Relaxed structures from a DFT study of interstitial Ru in WO3 (P21/c)

They can include metastable forms and reference structures, such as a clean host or a free molecule. Learned potentials proposed many of the starting structures, and made any amorphous part.

A periodic cell (O48RuW16, charge +2), relaxed in r2SCAN with forces of up to 0.19 eV/Å left:
65
Lattice="0 -10.3897 0 10.5708 0 0.0118 5.0934 -5.1948 7.7434" pbc="T T T"
O 1.264 -8.453 0.003
O 9.227 -6.985 0.045
O 4.035 -6.855 0.034
O 3.98 -1.671 0.058
O 9.271 -1.62 0.057
Ru 0.578 -6.429 0.519
O 2.282 -5.553 1.535
O 10.227 -4.9 1.542
O 2.405 -10.573 1.61
W 1.277 -3.894 1.624
W 6.482 -3.949 1.649
O 7.714 -10.556 1.692
O 5.008 -10.188 1.658
O 10.329 -10.164 1.67
W 1.258 -9.173 1.707
W 6.528 -9.177 1.656
O 7.647 -5.407 1.682
O 4.97 -4.954 1.67
W 9.187 -11.78 2.2
W 3.935 -11.748 2.199
O 2.84 -8.036 2.218
O 5.497 -7.565 2.198
W 3.942 -6.607 2.201
W 9.076 -6.53 2.242
O 2.803 -2.816 2.208
O 8.045 -2.794 2.187
O 5.453 -2.37 2.201
O 10.738 -2.398 2.179
O 8.061 -7.999 2.3
O 10.812 -7.496 2.254
O 11.8 -9.429 3.797
O 6.527 -4.265 3.817
O 11.799 -4.271 3.785
O 3.896 -11.317 3.914
O 9.188 -11.349 3.897
O 6.439 -9.516 3.857
O 3.879 -6.148 3.894
O 9.14 -6.078 3.922
O 4.976 -13.157 5.481
O 10.258 -13.203 5.521
O 7.671 -12.832 5.512
O 12.936 -12.842 5.536
W 6.475 -9.024 5.533
W 11.74 -8.991 5.518
O 10.232 -7.989 5.532
O 7.647 -7.643 5.476
O 12.928 -7.647 5.543
W 11.742 -3.862 5.495
W 6.494 -3.806 5.507
O 4.95 -8.014 5.581
W 14.395 -11.656 6.025
O 10.689 -10.599 6.05
O 13.213 -5.069 6.048
W 9.18 -11.609 6.078
O 13.284 -10.25 6.064
O 7.988 -10.236 6.076
W 9.111 -6.42 6.106
W 14.449 -6.413 6.094
O 10.608 -5.393 6.064
O 5.339 -5.341 6.092
O 7.911 -5.048 6.141
O 5.45 -10.63 6.326
O 11.71 -13.957 7.706
O 11.684 -8.766 7.69
O 6.506 -8.618 7.697

A periodic cell (O48RuW16, charge +4, atomic moments summing to 1.9 μB), relaxed in r2SCAN with forces of up to 0.32 eV/Å left:
65
Lattice="0 -10.3897 0 10.5708 0 0.0118 5.0934 -5.1948 7.7434" pbc="T T T"
O 4.066 -6.835 0.021
O 1.412 -3.411 0.001
O 1.299 -8.315 0.102
O 3.963 -1.712 0.095
O 9.264 -1.578 0.052
Ru 0.673 -6.488 0.423
O 2.284 -5.518 1.453
O 10.359 -5.044 1.484
O 2.411 -10.589 1.608
O 4.99 -10.163 1.645
O 7.728 -5.373 1.603
O 5.009 -4.933 1.647
W 6.522 -3.972 1.622
O 7.681 -10.51 1.712
O 10.334 -10.153 1.666
W 6.475 -9.079 1.671
W 1.305 -3.744 1.702
W 1.283 -9.238 1.841
W 4.027 -11.728 2.203
W 9.077 -11.7 2.179
O 2.827 -8.003 2.242
O 5.458 -7.539 2.194
O 10.774 -7.426 2.201
W 3.873 -6.544 2.182
O 8.035 -2.767 2.194
O 5.494 -2.355 2.22
O 10.692 -2.43 2.165
O 8.037 -7.968 2.326
W 9.073 -6.52 2.31
O 2.836 -2.802 2.267
O 11.796 -9.395 3.781
O 6.571 -4.28 3.78
O 11.783 -4.322 3.799
O 3.924 -11.282 3.922
O 9.192 -11.31 3.872
O 6.404 -9.513 3.887
O 3.852 -6.082 3.869
O 9.069 -6.04 3.971
O 5.023 -13.127 5.428
O 10.307 -13.175 5.488
O 7.721 -12.849 5.508
O 10.239 -7.954 5.527
O 7.63 -7.658 5.531
O 12.927 -7.603 5.528
W 11.627 -4.005 5.519
W 6.491 -3.779 5.454
O 12.921 -12.829 5.572
W 6.412 -9.082 5.575
W 11.725 -8.929 5.561
O 4.955 -8 5.601
W 14.248 -11.698 5.935
O 10.716 -10.569 6.027
W 9.197 -11.583 6.069
O 8.012 -10.22 6.074
O 13.311 -10.199 6.076
W 8.964 -6.459 6.149
W 14.456 -6.368 6.094
O 10.567 -5.422 6.058
O 5.354 -5.308 6.08
O 13.228 -5.014 6.07
O 7.888 -5.033 6.242
O 5.511 -10.683 6.376
O 11.679 -13.927 7.715
O 14.445 -12.158 7.743
O 11.699 -8.732 7.665

A periodic cell (O48RuW16, charge +3, atomic moments summing to 1 μB), relaxed in r2SCAN with forces of up to 0.28 eV/Å left:
65
Lattice="0 -10.3897 0 10.5708 0 0.0118 5.0934 -5.1948 7.7434" pbc="T T T"
O 9.257 -6.977 0.038
O 4.059 -6.855 0.029
O 9.271 -1.627 0.049
O 1.284 -8.385 0.079
O 3.968 -1.701 0.077
Ru 0.632 -6.418 0.405
O 2.309 -5.526 1.478
O 10.298 -4.996 1.509
O 2.407 -10.585 1.6
O 5.002 -10.192 1.647
W 6.483 -3.95 1.632
W 1.317 -3.865 1.633
O 7.712 -10.555 1.694
O 10.327 -10.178 1.661
W 6.525 -9.179 1.663
O 7.682 -5.394 1.656
O 4.992 -4.956 1.659
W 1.261 -9.21 1.752
W 9.174 -11.785 2.195
W 3.961 -11.741 2.204
O 2.827 -8.022 2.246
O 5.491 -7.571 2.204
O 10.782 -7.409 2.155
W 3.937 -6.613 2.202
O 2.811 -2.823 2.231
O 8.038 -2.793 2.187
O 5.462 -2.372 2.208
O 10.723 -2.439 2.173
W 9.041 -6.529 2.296
O 8.048 -8.001 2.351
O 11.761 -9.381 3.77
O 6.54 -4.277 3.807
O 11.797 -4.306 3.795
O 9.192 -11.355 3.888
O 3.897 -11.31 3.913
O 6.429 -9.53 3.864
O 3.88 -6.129 3.888
O 9.1 -6.051 3.961
O 10.283 -13.199 5.51
O 5.001 -13.138 5.469
O 7.694 -12.851 5.521
O 12.936 -12.852 5.541
W 6.465 -9.035 5.537
W 11.721 -8.961 5.523
O 10.226 -7.975 5.537
O 7.643 -7.648 5.479
O 12.922 -7.638 5.531
W 11.706 -3.924 5.503
W 6.487 -3.801 5.486
O 4.951 -8.016 5.578
W 14.311 -11.69 6.008
O 10.699 -10.593 6.027
W 9.187 -11.605 6.076
O 7.991 -10.239 6.079
O 13.286 -10.237 6.063
W 9.06 -6.42 6.136
W 14.458 -6.408 6.092
O 10.588 -5.402 6.082
O 5.34 -5.325 6.097
O 13.213 -5.068 6.058
O 7.892 -5.046 6.2
O 5.468 -10.651 6.35
O 11.714 -13.953 7.718
O 11.683 -8.76 7.673
O 6.506 -8.6 7.704

A periodic cell (O48RuW16, charge +6, atomic moments summing to 1.9 μB), relaxed in r2SCAN with forces of up to 0.29 eV/Å left:
65
Lattice="0 -10.3897 0 10.5708 0 0.0118 5.0934 -5.1948 7.7434" pbc="T T T"
O 6.565 -3.516 0.009
O 4.021 -1.691 0.036
O 9.284 -6.787 0.102
O 9.242 -1.647 0.146
O 1.495 -8.694 0.159
Ru 3.306 -8.985 0.407
O 4.733 -9.923 1.337
O 2.394 -10.473 1.558
O 2.458 -5.45 1.614
O 7.566 -10.622 1.707
O 10.188 -10.13 1.724
W 6.711 -9.066 1.66
O 7.6 -5.331 1.709
O 4.94 -4.928 1.705
W 1.321 -4.044 1.671
O 10.299 -4.987 1.757
W 6.365 -3.813 1.754
W 9.192 -1.507 2.076
W 3.786 -11.692 2.183
W 11.522 -9.077 2.167
O 2.869 -8.04 2.162
O 8.1 -7.975 2.176
O 5.469 -7.486 2.173
W 9.036 -6.31 2.232
O 2.732 -2.742 2.208
O 10.7 -2.416 2.226
O 5.442 -2.259 2.167
O 10.689 -7.521 2.315
W 3.99 -6.509 2.331
O 8.022 -2.829 2.299
O 6.424 -9.349 3.799
O 6.449 -4.304 3.835
O 11.89 -4.289 3.813
O 3.843 -11.291 3.869
O 9.171 -11.257 3.885
O 11.771 -9.49 3.926
O 3.888 -6.144 4.019
O 9.006 -6.047 3.959
O 10.267 -13.186 5.416
O 7.596 -12.825 5.423
O 12.967 -12.832 5.545
W 6.416 -8.975 5.518
W 6.508 -3.846 5.528
W 11.75 -3.814 5.496
O 4.894 -7.997 5.618
O 10.234 -8.048 5.575
O 7.581 -7.556 5.588
O 12.898 -7.614 5.631
O 4.982 -13.262 5.663
W 9.142 -11.522 5.698
W 11.902 -9.05 5.801
O 5.316 -10.591 6.029
O 10.654 -5.411 6.032
W 14.483 -11.721 6.131
O 7.911 -10.259 6.059
O 13.227 -10.244 6.11
W 9.262 -6.593 6.061
W 14.49 -6.351 6.15
O 13.308 -5.028 6.123
O 10.588 -10.61 6.189
O 5.462 -5.429 6.19
O 8.138 -4.757 6.455
O 9.027 -12.591 7.584
O 11.764 -13.917 7.694
O 6.392 -8.8 7.731

A periodic cell (O48RuW16, charge +5, atomic moments summing to 2.8 μB), relaxed in r2SCAN with forces of up to 0.26 eV/Å left:
65
Lattice="0 -10.3897 0 10.5708 0 0.0118 5.0934 -5.1948 7.7434" pbc="T T T"
O 4.101 -6.848 0.018
O 1.431 -3.403 0.022
O 9.269 -1.577 0.049
O 1.324 -8.265 0.112
O 3.961 -1.698 0.108
Ru 0.706 -6.45 0.451
O 2.223 -5.585 1.363
O 10.345 -5.011 1.505
O 2.397 -10.596 1.618
O 10.317 -10.136 1.649
O 7.699 -5.373 1.6
O 4.974 -4.919 1.634
W 6.487 -3.96 1.62
O 7.658 -10.522 1.696
O 4.972 -10.143 1.669
W 6.481 -9.096 1.665
W 1.282 -3.703 1.726
W 1.273 -9.246 1.861
W 4.02 -11.719 2.209
W 9.057 -11.695 2.167
O 2.835 -8.007 2.237
O 5.489 -7.53 2.225
O 10.77 -7.389 2.15
W 3.92 -6.585 2.179
O 8.036 -2.77 2.179
O 10.699 -2.4 2.175
O 5.493 -2.338 2.217
O 8.046 -7.973 2.313
W 9.031 -6.494 2.306
O 2.841 -2.807 2.279
O 11.775 -9.376 3.768
O 6.557 -4.274 3.762
O 11.801 -4.341 3.781
O 3.925 -11.289 3.94
O 9.181 -11.311 3.859
O 6.423 -9.519 3.906
O 3.855 -6.098 3.859
O 9.051 -6.035 3.97
O 5.024 -13.128 5.433
W 6.49 -3.777 5.439
O 10.317 -13.192 5.469
O 7.729 -12.859 5.501
O 10.23 -7.956 5.537
O 7.63 -7.652 5.526
O 12.925 -7.608 5.527
W 11.635 -4.027 5.508
O 12.913 -12.834 5.595
W 6.45 -9.075 5.588
W 11.716 -8.921 5.571
O 4.963 -8.027 5.629
W 14.232 -11.705 5.923
O 10.724 -10.58 6.006
W 9.213 -11.601 6.064
O 8.023 -10.234 6.085
O 13.314 -10.201 6.081
W 14.469 -6.379 6.089
O 10.571 -5.434 6.051
O 5.36 -5.313 6.069
O 13.232 -5.023 6.059
W 8.965 -6.445 6.162
O 7.886 -5.028 6.251
O 5.544 -10.728 6.442
O 11.665 -13.942 7.713
O 14.495 -12.137 7.748
O 11.682 -8.732 7.661

A periodic cell (O48RuW16, charge +5, atomic moments summing to 2.8 μB), relaxed in r2SCAN with forces of up to 0.39 eV/Å left:
65
Lattice="0 -10.3897 0 10.5708 0 0.0118 5.0934 -5.1948 7.7434" pbc="T T T"
O 1.289 -8.754 0.004
O 9.306 -6.783 0.112
O 9.264 -1.751 0.084
O 3.954 -1.679 0.102
O 2.412 -5.396 1.546
O 7.628 -10.628 1.587
O 7.637 -5.438 1.64
O 4.982 -4.951 1.648
W 1.45 -3.895 1.557
O 2.448 -10.585 1.677
O 4.997 -10.154 1.669
O 10.338 -10.213 1.712
W 1.408 -9.144 1.696
W 6.46 -9.108 1.661
O 10.274 -4.825 1.726
W 6.558 -4.022 1.684
W 9.229 -6.669 2.003
W 9.167 -11.516 2.14
W 4.021 -11.766 2.237
O 2.817 -7.958 2.163
O 8.094 -8.033 2.208
O 5.5 -7.558 2.192
W 3.966 -6.517 2.188
O 2.806 -2.806 2.228
O 5.531 -2.33 2.244
O 10.747 -7.551 2.257
O 10.704 -2.446 2.376
O 8.255 -3.004 2.485
Ru 9.775 -3.876 3.408
O 9.043 -11.22 3.847
O 6.537 -9.5 3.754
O 11.794 -9.403 3.832
O 9.159 -5.696 3.755
O 6.395 -4.273 3.848
O 3.882 -11.362 3.943
O 3.88 -6.162 3.882
O 11.658 -4.358 3.866
O 10.03 -13.347 5.162
W 6.602 -9.058 5.448
O 7.68 -7.639 5.389
O 7.544 -12.838 5.531
W 11.681 -8.988 5.533
O 4.989 -8.054 5.522
O 10.203 -7.941 5.525
W 6.37 -3.821 5.545
O 4.843 -13.214 5.604
O 12.842 -12.822 5.572
O 12.901 -7.629 5.567
W 11.906 -3.934 5.691
W 9.13 -11.684 6.02
W 14.432 -11.541 6.041
O 10.607 -10.631 5.987
O 13.23 -5.068 6.009
O 5.346 -10.567 6.052
O 7.943 -10.272 6.076
O 13.218 -10.239 6.082
W 14.516 -6.636 6.104
O 5.267 -5.424 6.122
O 7.85 -5.093 6.104
W 9.094 -6.392 6.164
O 10.566 -5.354 6.169
O 6.501 -8.651 7.631
O 11.636 -13.907 7.67
O 9.152 -12.121 7.708
O 11.714 -8.733 7.745

A periodic cell (O48RuW16, charge +4, atomic moments summing to 1.9 μB), relaxed in r2SCAN with forces of up to 0.20 eV/Å left:
65
Lattice="0 -10.3897 0 10.5708 0 0.0118 5.0934 -5.1948 7.7434" pbc="T T T"
O 3.878 -6.949 0.049
O 9.282 -1.72 0.028
O 3.979 -1.637 0.049
O 9.254 -6.834 0.08
O 2.462 -10.55 1.631
O 5.132 -10.221 1.594
W 6.616 -9.215 1.627
O 5.094 -5.018 1.635
O 7.842 -10.555 1.677
O 10.395 -10.203 1.685
W 1.166 -9.026 1.674
O 2.478 -5.439 1.718
O 10.371 -5.024 1.701
W 1.285 -4.024 1.651
W 6.508 -3.848 1.718
O 7.75 -5.314 1.75
W 3.805 -11.683 2.082
W 9.279 -11.802 2.247
O 8.095 -7.954 2.25
O 5.494 -7.614 2.152
O 10.777 -7.549 2.223
W 4.03 -6.541 2.217
O 2.822 -2.784 2.241
O 8.081 -2.78 2.226
O 5.465 -2.397 2.182
O 10.8 -2.418 2.173
W 9.118 -6.492 2.268
O 2.894 -8.141 2.517
O 3.863 -10.996 3.83
O 6.583 -9.463 3.824
O 6.477 -4.286 3.83
O 11.869 -9.545 3.909
O 4.004 -6.125 3.909
O 11.824 -4.235 3.861
O 9.236 -11.404 3.952
O 9.165 -6.132 3.988
Ru 3.156 -9.129 4.364
O 4.793 -8.21 5.35
O 12.93 -7.671 5.401
O 4.884 -13.288 5.515
O 7.531 -12.838 5.531
O 12.933 -12.773 5.518
W 6.591 -9.076 5.526
W 6.385 -3.965 5.54
O 10.228 -13.225 5.602
O 10.132 -8.061 5.555
O 7.556 -7.574 5.566
W 11.817 -3.811 5.554
W 11.484 -9.163 5.788
O 8.01 -10.244 6.031
O 13.375 -10.158 6.008
W 8.984 -11.85 6.071
W 14.527 -11.723 6.131
O 5.414 -10.693 6.059
O 10.627 -10.67 6.14
W 14.415 -6.49 6.087
W 9.131 -6.344 6.084
O 5.417 -5.514 6.072
O 10.656 -5.412 6.084
O 13.269 -5.096 6.059
O 7.975 -4.963 6.113
O 11.807 -13.959 7.671
O 6.398 -13.887 7.703
O 6.433 -8.821 7.68
O 11.741 -8.714 7.672

A periodic cell (O48RuW16, charge +3, atomic moments summing to 1 μB), relaxed in r2SCAN with forces of up to 0.18 eV/Å left:
65
Lattice="0 -10.3897 0 10.5708 0 0.0118 5.0934 -5.1948 7.7434" pbc="T T T"
O 4.006 -6.764 0.101
O 4.018 -1.707 0.072
O 9.23 -1.651 0.074
O 2.401 -10.603 1.617
O 2.383 -5.402 1.62
O 7.732 -5.406 1.553
W 6.723 -3.941 1.588
O 7.737 -10.571 1.701
O 5.053 -10.213 1.711
O 10.318 -10.162 1.679
W 6.59 -9.173 1.678
W 1.225 -9.138 1.665
O 10.29 -4.975 1.682
O 5.001 -4.823 1.698
W 1.264 -3.997 1.663
W 3.937 -6.614 2.106
W 9.266 -11.753 2.245
W 3.872 -11.649 2.218
O 2.816 -8.004 2.248
O 8.093 -7.969 2.166
O 5.472 -7.55 2.207
O 10.802 -7.577 2.23
W 9.255 -6.574 2.214
O 8.104 -2.814 2.238
O 10.783 -2.336 2.21
O 5.476 -2.391 2.332
O 2.878 -2.908 2.357
Ru 4.585 -3.81 3.42
O 11.841 -9.509 3.799
O 6.521 -9.383 3.835
O 3.916 -5.777 3.774
O 11.728 -4.231 3.843
O 9.17 -11.347 3.946
O 3.797 -11.2 3.896
O 9.168 -6.176 3.909
O 6.491 -4.376 3.867
O 4.804 -13.251 5.243
O 12.957 -7.634 5.434
W 11.906 -9.09 5.495
W 6.423 -8.961 5.535
O 4.926 -7.926 5.508
W 11.681 -3.784 5.542
O 10.149 -13.19 5.593
O 7.576 -12.797 5.58
O 12.86 -12.805 5.554
O 10.28 -8.056 5.561
O 7.626 -7.596 5.573
W 6.639 -3.93 5.658
O 5.352 -10.593 6.023
O 7.973 -5.039 6.043
W 14.482 -11.692 6.06
W 9.138 -11.544 6.093
O 10.642 -10.57 6.076
O 13.247 -10.269 6.1
O 7.943 -10.205 6.074
W 9.262 -6.61 6.094
W 14.388 -6.379 6.137
O 10.595 -5.406 6.09
O 5.298 -5.337 6.147
O 13.165 -5.053 6.075
O 11.673 -13.957 7.724
O 6.386 -13.912 7.688
O 6.398 -8.723 7.711
O 11.788 -8.675 7.662
O 14.481 -12.122 7.753

A periodic cell (O48RuW16, charge +3, atomic moments summing to 1 μB), relaxed in r2SCAN with forces of up to 0.43 eV/Å left:
65
Lattice="0 -10.3897 0 10.5708 0 0.0118 5.0934 -5.1948 7.7434" pbc="T T T"
O 1.26 -3.398 0.01
O 4.03 -6.926 0.063
O 9.234 -6.846 0.124
O 9.261 -1.644 0.083
Ru 3.172 -3.909 0.48
O 4.876 -4.851 1.508
O 2.428 -10.624 1.629
O 2.407 -5.376 1.555
W 6.566 -3.979 1.647
O 7.642 -10.539 1.66
O 10.288 -10.203 1.72
O 4.975 -10.146 1.657
W 1.256 -9.235 1.67
W 6.459 -9.07 1.679
O 7.633 -5.405 1.72
O 10.246 -4.976 1.704
W 11.603 -3.833 1.846
W 9.032 -11.642 2.248
O 2.756 -7.974 2.228
O 10.722 -7.605 2.241
O 5.462 -7.516 2.236
W 3.868 -6.573 2.227
W 9.212 -6.645 2.232
O 2.841 -2.851 2.221
O 8.032 -2.769 2.217
O 5.47 -2.321 2.165
W 3.986 -11.708 2.26
O 8.034 -8.01 2.262
O 10.683 -2.338 2.295
O 6.47 -9.532 3.845
O 11.823 -9.489 3.817
O 11.751 -4.283 3.844
O 6.447 -4.201 3.83
O 3.883 -11.333 3.947
O 9.16 -6.162 3.948
O 3.822 -6.094 3.901
O 9.013 -11.263 3.954
O 7.58 -7.641 5.433
W 6.432 -9.025 5.522
W 11.726 -9.017 5.508
O 4.914 -8.016 5.537
O 10.229 -8.012 5.475
O 12.914 -7.646 5.54
W 6.412 -3.796 5.54
O 4.892 -13.197 5.584
O 10.207 -13.197 5.556
O 7.567 -12.755 5.593
O 12.887 -12.84 5.551
W 11.799 -3.855 5.578
W 9.093 -6.414 6.001
W 9.177 -11.72 6.113
O 5.358 -10.598 6.145
O 10.599 -10.596 6.071
O 13.219 -10.263 6.099
W 14.41 -6.463 6.122
O 5.29 -5.384 6.058
O 7.892 -5.062 6.092
O 13.165 -5.066 6.11
W 14.421 -11.596 6.166
O 10.554 -5.387 6.16
O 8.007 -10.069 6.431
O 6.378 -13.976 7.723
O 11.652 -13.894 7.72
O 11.733 -8.751 7.699
O 8.977 -7.2 7.663

A periodic cell (O48RuW16, charge +2), relaxed in r2SCAN with forces of up to 0.33 eV/Å left:
65
Lattice="0 -10.3897 0 10.5708 0 0.0118 5.0934 -5.1948 7.7434" pbc="T T T"
O 3.962 -6.859 0.047
O 6.484 -3.45 0.012
O 9.207 -6.904 0.07
O 3.964 -1.678 0.055
O 9.265 -1.651 0.052
O 5.093 -10.264 1.605
W 1.276 -4.024 1.649
O 2.444 -10.539 1.708
O 7.799 -10.545 1.692
O 10.368 -10.2 1.664
W 6.582 -9.216 1.653
W 1.151 -9.014 1.653
O 2.462 -5.373 1.693
O 7.728 -5.309 1.654
O 5.046 -5.009 1.714
O 10.344 -5.019 1.66
W 6.473 -3.89 1.699
W 3.797 -11.666 2.13
W 9.277 -11.81 2.227
O 2.763 -7.985 2.197
O 5.459 -7.66 2.23
O 10.691 -7.557 2.196
W 3.966 -6.62 2.223
W 9.087 -6.499 2.237
O 2.821 -2.778 2.2
O 8.101 -2.788 2.232
O 10.812 -2.396 2.174
O 8.015 -7.952 2.298
O 5.561 -2.361 2.486
O 11.772 -4.238 3.83
O 9.246 -11.362 3.927
O 3.848 -11.207 3.913
O 6.431 -9.758 3.902
O 11.778 -9.43 3.858
O 3.893 -6.207 3.928
O 9.127 -6.085 3.936
O 6.577 -4.4 3.851
Ru 5.76 -11.784 4.415
O 4.819 -13.302 5.43
O 7.477 -12.658 5.422
W 11.695 -9 5.55
O 10.162 -8.005 5.532
O 7.573 -7.607 5.481
W 6.452 -3.896 5.51
W 11.701 -3.859 5.536
O 10.157 -13.254 5.584
O 12.819 -12.77 5.552
W 6.464 -9.026 5.603
O 4.932 -8.041 5.571
O 12.872 -7.625 5.578
O 13.212 -5.036 6.048
W 9.143 -11.615 6.092
W 14.257 -11.645 6.131
O 5.393 -10.685 6.124
O 10.658 -10.611 6.107
O 8.007 -10.186 6.079
W 9.111 -6.432 6.088
W 14.392 -6.438 6.095
O 5.328 -5.394 6.075
O 10.614 -5.421 6.086
O 7.954 -4.993 6.116
O 13.216 -10.192 6.197
O 11.735 -13.957 7.707
O 6.378 -13.888 7.681
O 6.446 -8.792 7.666

A periodic cell (O48RuW16, charge +2), relaxed in r2SCAN with forces of up to 0.27 eV/Å left:
65
Lattice="0 -10.3897 0 10.5708 0 0.0118 5.0934 -5.1948 7.7434" pbc="T T T"
O 4.056 -6.919 0.023
O 9.29 -1.639 0.03
O 9.249 -6.844 0.061
Ru 3.222 -3.881 0.475
O 2.416 -5.437 1.529
O 4.917 -4.839 1.495
O 2.467 -10.64 1.598
O 5.023 -10.148 1.62
W 1.307 -9.238 1.624
W 6.493 -9.053 1.65
O 10.291 -4.99 1.637
W 6.613 -3.978 1.607
O 7.69 -10.551 1.654
O 10.333 -10.203 1.665
O 7.668 -5.417 1.687
W 11.676 -3.848 1.776
O 5.541 -2.312 2.105
W 4.029 -11.734 2.206
W 9.088 -11.649 2.195
O 2.807 -8.012 2.197
O 8.085 -8.007 2.216
O 10.774 -7.606 2.166
O 5.493 -7.518 2.166
W 3.869 -6.557 2.167
W 9.268 -6.633 2.175
O 2.885 -2.861 2.237
O 8.09 -2.79 2.169
O 10.741 -2.344 2.213
O 6.516 -9.521 3.824
O 11.833 -9.483 3.774
O 11.769 -4.287 3.803
O 6.477 -4.197 3.781
O 3.94 -11.344 3.895
O 9.09 -11.284 3.908
O 9.228 -6.17 3.896
O 3.863 -6.108 3.852
O 7.61 -7.612 5.383
O 10.238 -13.199 5.537
O 7.601 -12.754 5.531
O 12.919 -12.832 5.491
W 6.511 -9.028 5.51
W 11.763 -9.012 5.47
O 4.949 -8.017 5.512
O 10.251 -8.016 5.462
O 12.937 -7.634 5.483
W 11.841 -3.861 5.531
W 6.459 -3.788 5.492
O 4.924 -13.203 5.551
O 10.65 -10.593 6.04
O 13.257 -10.25 6.025
W 9.135 -6.406 5.961
O 5.337 -5.386 6.015
O 13.209 -5.064 6.037
O 7.939 -5.04 6.022
W 9.218 -11.702 6.071
W 14.453 -11.596 6.102
O 5.384 -10.6 6.094
W 14.473 -6.48 6.063
O 10.602 -5.383 6.127
O 8.028 -10.1 6.33
O 8.985 -7.145 7.623
O 6.444 -13.982 7.675
O 11.713 -13.905 7.687
O 11.785 -8.76 7.652
O 6.383 -8.604 7.679

A periodic cell (O48RuW16, charge +4, atomic moments summing to 1.9 μB), relaxed in r2SCAN with forces of up to 0.21 eV/Å left:
65
Lattice="0 -10.3897 0 10.5708 0 0.0118 5.0934 -5.1948 7.7434" pbc="T T T"
O 9.295 -6.775 0.1
O 3.94 -1.67 0.082
O 9.288 -1.721 0.073
O 7.625 -10.622 1.607
O 2.411 -5.4 1.55
O 7.653 -5.429 1.626
W 1.402 -3.92 1.553
O 2.445 -10.59 1.676
O 4.984 -10.164 1.684
O 10.343 -10.237 1.73
W 1.39 -9.147 1.687
W 6.433 -9.112 1.679
O 5.011 -4.958 1.69
O 10.265 -4.848 1.691
W 6.607 -3.983 1.68
W 9.22 -6.667 2.031
O 2.81 -7.957 2.134
W 3.974 -11.786 2.236
W 9.131 -11.547 2.154
O 8.092 -8.037 2.216
O 5.495 -7.564 2.207
O 10.741 -7.574 2.233
W 3.969 -6.492 2.181
O 2.777 -2.821 2.221
O 5.489 -2.345 2.219
O 8.198 -2.942 2.388
O 10.685 -2.495 2.4
Ru 9.809 -3.919 3.428
O 6.543 -9.501 3.76
O 11.802 -9.391 3.833
O 9.185 -5.76 3.758
O 6.441 -4.242 3.843
O 3.848 -11.377 3.941
O 9.067 -11.249 3.868
O 3.869 -6.164 3.885
O 11.683 -4.364 3.873
O 10.048 -13.299 5.25
O 7.666 -7.631 5.396
W 6.63 -9.091 5.464
W 11.697 -8.971 5.534
O 4.982 -8.063 5.542
O 10.195 -7.944 5.52
W 6.381 -3.798 5.541
O 4.838 -13.203 5.593
O 7.545 -12.811 5.559
O 12.83 -12.8 5.595
O 12.898 -7.604 5.567
W 11.909 -3.929 5.698
W 9.19 -11.715 6.025
O 5.35 -10.577 6.034
O 10.627 -10.614 6.005
O 7.957 -10.268 6.042
O 13.239 -5.044 6.012
W 14.425 -11.544 6.061
O 13.219 -10.216 6.073
W 14.543 -6.636 6.086
W 9.09 -6.392 6.144
O 5.288 -5.416 6.087
O 7.865 -5.064 6.075
O 10.569 -5.362 6.152
O 6.477 -8.677 7.623
O 6.368 -13.956 7.734
O 11.621 -13.917 7.687
O 9.182 -12.096 7.731
O 11.702 -8.719 7.73
